Computed values

| formula | symmetry | functional | ΔEf [eV atom⁻¹] | lab value |
|---|---|---|---|---|
| cubic ScRhTe | F-43m | LDA | -1.14 | - |
| rhombohedral Sc2SbSe | R-3m | mBEEF | -1.34 | - |
| trigonal Cs3LiMoWO8 | P3m1 | r2SCAN | -2.30 | - |
| IrGe | P4/nmm | r2SCAN+rVV10 | -0.05 | IrGe (Pnma): formation enthalpy = -66.21 kJ/mol (direct synthesis calorimetry) |
| orthorhombic Ca2MgSbBi | Cmc2_1 | r2SCAN | -0.99 | - |
| tetragonal Ca2CoPtN | P4/mmm | HSE06 | -0.53 | - |
| monoclinic Sb2PS2 | C2/m | HSE06+D3(BJ) | -0.27 | - |
| HfPtO4 | I41md | r2SCAN | -2.14 | - |